{"compound": "ZrSrO3", "space_group": "#74", "experiment": "ZrSrO3 (Pnma): volume = 13.79 Å³/atom (diffraction)", "method": "DFT (r2SCAN)", "volume [Å³/atom]": 14.0}
{"compound": "GaPt5P", "space_group": "#123", "system": "ε_[110] = -4.5%, uniaxial", "method": "r2SCAN+SOC", "volume [Å³/atom]": 14.8}
{"compound": "α-Ga2O3", "space_group": "R-3c", "system": "+1.5% uniaxial strain along [1-100]", "experiment": "unstrained Ga2O3 (C2/m): volume = 10.44 Å³/atom (273 K, diffraction)", "method": "DFT (PBEsol)", "volume [Å³/atom]": 9.8}
{"compound": "Rh2Sn3Pb", "space_group": "Fmm2", "method": "DFT (PBEsol)", "volume [Å³/atom]": 19.9}
{"compound": "A15 Fe", "system": "+1.2% equibiaxial strain in (001)", "experiment": "unstrained Fe (Im-3m): volume = 11.84 Å³/atom (diffraction)", "method": "DFT (r2SCAN)", "volume [Å³/atom]": 12.2}
{"compound": "PtAu", "space_group": "#187", "method": "mBEEF", "volume [Å³/atom]": 19.5}
{"compound": "Cd3Be3S2Se4", "space_group": "P3m1", "method": "hybrid DFT (HSE06)", "volume [Å³/atom]": 21.6}
{"compound": "NiPt2Fe", "space_group": "#123", "method": "rev-vdW-DF2", "volume [Å³/atom]": 13.5}
{"compound": "SnPbAgNaCl6", "space_group": "#146", "method": "DFT (PBEsol)", "volume [Å³/atom]": 27.3}
{"compound": "Al4NAs2Sb", "space_group": "#82", "method": "DFT (r2SCAN)", "volume [Å³/atom]": 20.2}
{"compound": "Zn3Se2Te", "space_group": "#44", "system": "+3% equibiaxial strain in (001)", "method": "DFT (PBEsol)", "volume [Å³/atom]": 24.6}
{"compound": "SnCdAu2SeTe3", "space_group": "#8", "method": "PET-OMAD-S (machine-learned potential)", "volume [Å³/atom]": 31.1}
{"compound": "LiKCsSb", "space_group": "#160", "method": "DFT (PBEsol)", "remark": "doubtful: two programs disagree under PBEsol", "volume [Å³/atom]": 40.5}
{"compound": "GeHf3C3Sn", "space_group": "#38", "method": "hybrid DFT (HSE06)", "volume [Å³/atom]": 18.6}
{"compound": "Mo2W2Si7Ge", "space_group": "#107", "method": "DFT (r2SCAN)", "volume [Å³/atom]": 13.6}
{"compound": "dhcp Pd", "space_group": "#194", "system": "ε_[11-20] = +0.8%, uniaxial", "experiment": "unstrained Pd (Fm-3m): volume = 14.75 Å³/atom (diffraction)", "method": "HSE12s", "volume [Å³/atom]": 14.8}